First-principles data

TiGeO4 [Cmmm] was studied in SevenNet-0 (machine-learned potential), where its E_f equals -2.4 eV/atom.
Within CHGNet 0.3.0+D3(BJ) (machine-learned potential), KYS2 [R-3m] (at 1 GPa) is found to have a min. optical phonon freq. at Γ (imag. as negative) of 94.81 cm⁻¹.
Within PBE, HfWC2 [R-3m] (+2.4% biaxial strain in the (11-20) plane, other dimensions held) is found to have an electronic DOS in a window of about ±0.2 eV centered on the Fermi energy of 0.295 states/eV per atom, a mean Fermi speed of 5.785 10⁵ m/s, a strain-induced change in total energy of 28.23 meV/atom and an average in-plane stress (tensile positive) of 15.83 GPa.
SrIn2Ag [P4/mmm] (under uniaxial strain of +1.5% in the [100] direction) was studied in PET-OMat-S (machine-learned potential), where its V/N equals 27 Å3/atom.
Within PBE, a 2D sheet of CdSe is found to have an average nearest-neighbor distance of 2.571 angstrom, a vertical distance between the top and bottom atoms of 0.298 angstrom, an a-axis lattice constant of 4.424 angstrom and an average nearest-neighbor distance at the 3-coordinate Cd site of 2.571 angstrom.
Within PBE, rh-In2O3 is found to have a bulk modulus of 150 GPa. As measured, In2O3 (R-3c) has a bulk modulus of 176 GPa (powder, room-temperature X-ray diffraction in a diamond anvil cell).
Within GFN1-xTB (tight binding), Sn2Ge5Si [I-42m] is found to have a V/N of 26 Å3/atom.
KNbS2 [P63/mmc] was studied in PBEsol, where its V/N equals 20 Å3/atom. Experiment gives it a volume of 19.65 Å³/atom (diffraction).
Sb2B3N5 [R3m] was studied in PBEsol, where its V/N equals 9 Å3/atom.
HfTi2VO8 [Pm] (uniaxial ε_[100] = +2.4%, ε_⊥ = 0) was studied in HSEsol, where its net magnetic moment μ equals 0.1 Bohr magnetons per atom.
GaAlAsSb [P3m1] was studied in rVV10, where its V/N equals 28 Å3/atom.
Within MACE-MPA-0 (machine-learned potential), SrLi3AuSb2 [R3m] is found to have a bulk modulus of 43 GPa.
Within PBEsol, Ta2W3Ge5Si5 [Cm] is found to have an a-axis lattice constant of 8.098 angstrom, a b-axis lattice constant of 4.645 angstrom, a lattice parameter c of 12.26 angstrom, a density ρ of 10.81 g/cm³, an average nearest-neighbor distance of 2.641 angstrom and a lattice angle β of the conventional cell of 109.3 deg.
Within PBE+U, Cu2FeSiTe4 [Fmm2] ((001) in-plane biaxial strain of +1.6%, no out-of-plane cell relaxation) is found to have a maximum local spin moment of 3.563 Bohr magnetons.
Within LAK, hexagonal TaB2 is found to have an electronic DOS in a window of about ±0.2 eV centered on the Fermi energy of 0.336 states/eV per atom and a mean Fermi speed of 8.845 10⁵ m/s.
K2TaNbO6 [P4/mmm] was studied in HSE06@PBE, where its theoretical lowest direct bandgap equals 3.702 eV.
Within PBE, Sn3Ge4C [P3m1] (biaxial ε_∥ = -1.5%, (10-10) plane) is found to have an electronic DOS in a window of about ±0.2 eV centered on the Fermi energy of 0.122 states/eV per atom, a strain-induced change in total energy of 4.926 meV/atom and an average in-plane stress (tensile positive) of -1.996 GPa.
Within LDA, B1 AgBr is found to have a directionally averaged hole effective mass (harmonic mean) of 0.454 m_0, a modulus of rigidity (Hill average) of 12.37 GPa, an aggregate Young's modulus Y (VRH) of 34.85 GPa, a C11 of 97.70 GPa and a C12 of 46.87 GPa. When it is measured, the hole mass is 1.1 m_e (polaron mass, cyclotron resonance), the shear modulus is 8.8 GPa, the Young's modulus is 24.7 GPa, the C11 is 56.3 GPa (cubic, single crystal, 298 K) and the C12 is 33 GPa (single crystal, 293 K, ultrasonic).
Within PBEsol, BaY2Zr [P-6m2] (under uniaxial strain of -1% in the [1-100] direction) is found to have a theoretical electronic band gap of 0.0 eV.
Pb2TiSnO6 [Fm-3m] was studied in PBE, where its V/N equals 13 Å3/atom.
BiBr3 [P6322] (biaxial ε_∥ = -1.5%, (0001) plane) was studied in LDA, where its directionally averaged hole effective mass (harmonic mean) equals 3.306 m_0, its strain-induced change in total energy equals 1.882 meV/atom and its average in-plane stress (tensile positive) equals -0.617 GPa.
Nb3Te4 [P63/m] was studied in PBEsol, where its E_f equals -0.5 eV/atom.
A 2D sheet of Zr2PtSe6 (lattice parameters set to HfZr2Se6 values) was studied in LDA, where its ionisation energy equals 5.7 eV.
Within PBEsol, Pt5NiGe2Si2 [Cm] (biaxial ε_∥ = -1%, (001) plane) is found to have a theoretical electronic band gap of 0.0 eV.
Within PBE+U, Li2VOF5 [P31] is found to have a V/N of 11 Å3/atom.
Within PBE, TiWO5 [Pmn21] (+1% uniaxial strain along [010]) is found to have a V/N of 14 Å3/atom.
Within PBE+D3(BJ), GeSSe [P3m1] is found to have a C44 of 11.35 GPa.
tetragonal LiInO2 ((001) in-plane biaxial strain of -3.6%, no out-of-plane cell relaxation) was studied in PET-MAD-S 1.6 (machine-learned potential), where its strain-induced change in total energy equals 36.02 meV/atom and its average in-plane stress (tensile positive) equals -16.49 GPa.
SnSi4C5 [I-4m2] (biaxial ε_∥ = -0.75%, (001) plane) was studied in PBE (remark: doubtful), where its ⟨ε_∞⟩ equals 7.547 and its direction-averaged n(0) equals 2.747.
Within LDA, Ge8Si7C [Cm] (-0.8% uniaxial strain along [001]) is found to have an electronic DOS in a window of about ±0.4 eV centered on the Fermi energy of 0.082 states/eV per atom, a strain-induced change in total energy of 0.542 meV/atom and a uniaxial stress (tension positive) of -1.056 GPa.
KBiHf2O6 [P4/mmm] was studied in r2SCAN (remark: doubtful), where its directionally averaged hole effective mass (harmonic mean) equals 1.701 m_0.
Cu2InSb [Pmma] was studied in PBE, where its density ρ equals 7.761 g/cm³, its average nearest-neighbor distance equals 2.638 angstrom, its a-axis lattice constant equals 5.099 angstrom, its b-axis lattice constant equals 4.153 angstrom, its lattice parameter c equals 7.350 angstrom and its average nearest-neighbor distance at the 8-coordinate Cu site equals 2.691 angstrom.